First-principles data

Within WC, Ag2AlGaTe4 (I-4) is found to have an atomic volume of 30.1 Å³/atom.

Experimentally, Ir (Fm-3m) has a volume of 14.15 Å³/atom (diffraction). fcc Ir (Fm-3m) was studied in PBEsol, where its atomic volume equals 14.1 Å³/atom.

B27 titanium monosilicide was studied in r2SCAN, where its atomic volume equals 14.7 Å³/atom.

rhombohedral SnPb₃C₂Ge₂ (R3m) was studied in PET-MAD-S 1.6 (machine-learned potential), where its atomic volume equals 23.2 Å³/atom.

Within PET-MAD-S 1.6 (machine-learned potential), orthorhombic GaZn (Fmm2) is found to have an atomic volume of 17.3 Å³/atom.

tetragonal Ca₂NbTiO₆ (P4/mmm) was studied in PBE, where its atomic volume equals 12.4 Å³/atom.

tetragonal ordered Hf₀.₅Ti₀.₅O₂ (I4₁/a) was studied in PBEsol, where its atomic volume equals 10.4 Å³/atom.

monoclinic Sn₂SiGeO₈ (Pm) was studied in SevenNet-0 (machine-learned potential), where its atomic volume equals 10.7 Å³/atom.

Within r2SCAN, orthorhombic Hf₆ZrSnO₁₆ (Amm2) is found to have an atomic volume of 11.1 Å³/atom.

tetragonal KFe₂As₂ (I4/mmm) was studied in PBE, where its atomic volume equals 19.9 Å³/atom.

hexagonal lithium disulfide (LiS) (P6₃/mmc) was studied in PBE+D3(BJ), where its atomic volume equals 15.5 Å³/atom.

In experiments on CaIrO3 (Cmcm), the volume is 11.34 Å³/atom (diffraction). post-perovskite calcium iridate was studied in SevenNet-l3i5 (machine-learned potential), where its atomic volume equals 11.7 Å³/atom.